Simulation summary

Experiment gives CdAl2Se4 (I-4) a volume of 25.20 Å³/atom (diffraction). r2SCAN+rVV10 gives defect chalcopyrite CdAl2Se4 (I-4) a volume per atom of 25.5 Å³/atom. r2SCAN+rVV10 predicts that the (211) face of SrB4 (P4/mbm) has an E_vac − E_F of 3.44 eV. r2SCAN, against HSE06's band edges predicts that interstitial H in Cu2In2TeS3 (C2) has a position of the defect's donor level below E_CBM of 0.12 eV, a deepest defect energy level (above the VBM or below the CBM, whichever is closer) of 0.12 eV, an acceptor level above the VBM of 0.92 eV and a H⁺ interstitial formation energy at the valence band edge of 0.83 eV. r2SCAN+U predicts that popovite (Cu5O2(AsO4)2) has a density of 5.13 g/cm3 and an E_hull (compound itself excluded from the hull) of 14 meV/atom. r²SCAN gives LiTaO2 (P6_3/mmc) an electronic contribution to the dielectric constant from r2SCAN of 7.37. r²SCAN gives ScCuAl (Amm2) a magnetization M of 0.00 μ_B/atom. the study of a defect in HSE06 (with r2SCAN's lattice and size correction) predicts that substitutional F on the O site in La2WO6 (Pmn2_1) has a deepest defect level from the nearest band edge (HSE06) of 0.66 eV and a HSE06 donor transition level of the dopant below the conduction-band minimum of 0.66 eV. evGW0 from r2SCAN predicts that MgScAlO4 (R3m) has an E_g^dir (evGW₀) of 7.41 eV. HSE06 predicts that HgTeI (C2/m) has a computed minimum direct band gap of 1.61 eV and a computed SOC-corrected band gap of 1.25 eV. r2SCAN+rVV10 predicts that the (100) face of Bi2OF4 (C2/c) (remark: about 0.9 eV less on a face of like energy) has a semilocal electron affinity χ = E_vac − E_C of 3.08 eV and a semilocal IP of 7.93 eV. r²SCAN gives Zr6Sb2N (C2/m) an elongation of the equilibrium crystal shape of 1.12, a Wulff shape flatness of 1.02, an area fraction of the dominant facet family in the Wulff shape of 19 %, a weighted surface energy γ̄ (Wulff shape) of 1.559 J m-2, an energy of formation of a 5 nm nanocrystal of -0.662 eV atom⁻¹ and an equilibrium crystal shape (ECS) sphericity Ψ of 0.95. r²SCAN predicts that the (001) face of Mg2ZrSn (P4/mmm) has a surface energy per unit area of 1.09 J m-2. r²SCAN gives an interstitial S atom in CoGaSn (F-43m) an E_bind (single S interstitial) of -1.44 eV, a relaxation volume of one S interstitial of 20.0 Å3 and a Δμ_tot of the cell upon incorporation of a single S atom of 0.00 μ_B. r²SCAN predicts that W2GaC (P6_3/mmc) has a rigidity modulus of 99 GPa and a Young's modulus of 259 GPa. r²SCAN predicts that CsWBr6 (I-4m2) (remark: the magnetic order is undecided) has a largest atomic magnetic moment of 0.65 μ_B, a J_s of 0.04 T and a FM stabilisation energy against the most favourable competing order of 1 meV per magnetic atom. r²SCAN predicts that ZnCoFe4O8 (R3m) has an E_f of -1.59 eV atom⁻¹.